Computed values

| Compound | Symmetry | System | Functional | Remark | Result | lab value |
|---|---|---|---|---|---|---|
| Mg4ZnNi3O8 | No. 187 | - | HSE06 | - | maximum spin magnetic moment on a single atom 1.736 μB | - |
| Fe-langasite Sr3Fe3Si2NbO14 | - | - | BEEF-vdW | not the ground state | maximum spin magnetic moment on a single atom 3.932 μB | ordered moment = 3.87 μB (for Fe, 1.8 K, neutron powder diffraction) |
| Tl2MnSnTe4 | No. 121 | - | r2SCAN | not the ground state | maximum spin magnetic moment on a single atom 4.532 μB | - |
| Rb2MnCl6 | No. 225 | - | HLE16 | - | maximum spin magnetic moment on a single atom 3.755 μB | - |
| TlCdZrF7 | No. 63 | V_{F}× defect (site 4 of 4), supercell size: 40 atoms | LDA | doubtful: a label or description may not fit the structure that was computed | maximum spin magnetic moment on a single atom 0.650 μB | - |
| Cs4RhO4 | I4/m | (100) surface, 17.2 Å film | r2SCAN+D3(BJ) | not the ground state | maximum spin magnetic moment on a single atom 1.470 μB | - |
| cubic CaSiO3 perovskite | Pm-3m | Co substituting for Ca, 12.5% Co | r2SCAN | doubtful: the cell's symmetry or starting geometry may have kept it from a lower structure | maximum spin magnetic moment on a single atom 2.741 μB | - |
| Ca2RuAgO6 | No. 146 | - | LDA | - | maximum spin magnetic moment on a single atom 0.770 μB | - |
| K2NiF4-type Sr2TiO4 | - | Mn_{Ti} defect, 1 of 5 replaced | HSE06 | doubtful: differences from other cells or methods may come from unequal k-meshes, smearings or other settings | maximum spin magnetic moment on a single atom 2.728 μB | - |
| NiTeO2 | No. 166 | - | HISS | - | maximum spin magnetic moment on a single atom 1.756 μB | - |
| LiAgMn2Zr2S8 | Imm2 | - | PBEsol | not the ground state | maximum spin magnetic moment on a single atom 3.394 μB; alloy formation enthalpy from the Imma parent compounds LiMnZrS4 and AgMnZrS4 -0.450 meV per atom | - |
| LiCrBr4 | P2/m | sheet, 1 layer | TASK | - | maximum spin magnetic moment on a single atom 3.341 μB | - |
| CoCrFeO4 | No. 74 | - | HISS | not the ground state | maximum spin magnetic moment on a single atom 4.106 μB | - |
| Ru2IrCo | No. 187 | Pt_{Co} defect, with 12.5% platinum | HSE03 | doubtful | maximum spin magnetic moment on a single atom 2.227 μB | - |
| Fe3O4 | No. 38 | - | HSE06 | - | maximum spin magnetic moment on a single atom 3.974 μB | Fe3O4 (Fd-3m): ordered moment = 4 μB (powder, for Fe, 298 K, A (tetrahedral) site, room temperature uncertain) |
| Cs2PuO2Cl4 | No. 12 | - | HSEsol | - | maximum spin magnetic moment on a single atom 1.671 μB | - |
| NdSeF | P4/nmm | - | r2SCAN | - | maximum spin magnetic moment on a single atom 3.068 μB | - |
| Cs2KIrF6 | No. 225 | Cd_{Ir} defect, 1 of 4 replaced | r2SCAN+rVV10 | doubtful: the run may have ended in a false, metastable or unconverged electronic or spin state | maximum spin magnetic moment on a single atom 0.205 μB | - |
| Cu2NiGeS4 | No. 42 | - | HSE06 | doubtful | maximum spin magnetic moment on a single atom 1.420 μB | - |
| GdTaO4 (010) surface | No. 13 | film 16.4 angstroms in thickness | HSE06 | - | maximum spin magnetic moment on a single atom 6.934 μB | - |
| Rh9Co2Zn | No. 123 | V_{Rh}× defect (site 1 of 4), supercell size: 48 atoms | HSE06 | - | maximum spin magnetic moment on a single atom 2.458 μB | - |
| BaLu2NiO5 | No. 71 | - | v2-sregTM | - | maximum spin magnetic moment on a single atom 1.603 μB | - |
| ZnVO3 (001) surface | No. 62 | film 7.5 angstroms in thickness | HSE06 | - | maximum spin magnetic moment on a single atom 1.033 μB | - |
| CoPbO6At (11-20) surface | No. 149 | film 7.8 angstroms in thickness | r2SCAN | - | maximum spin magnetic moment on a single atom 1.085 μB | - |